Simulation summary

* Ba2BC2N2(CN) [Cm]: r²SCAN volume 18.7 Å³/atom
* ULi2O4 [#55]: r²SCAN volume 11.7 Å³/atom; vs experiment: ULi2O4 (Pnma): volume 11.73 Å³/atom (diffraction)
* RbPbF3 [R3c]: GGA-PBEsol volume 20.6 Å³/atom
* Ga3Sc2Cs5S10 [#15]: HSE06 volume 33.8 Å³/atom
* Fe2O5As [#12]: r²SCAN volume 12.9 Å³/atom
* Th3BiSe4Cl [#6]: HSEsol volume 25.4 Å³/atom
* Zn2Pt5Mn3 [#83]: r²SCAN volume 14.5 Å³/atom
* ZrMgN2 [#227]: r²SCAN volume 11.5 Å³/atom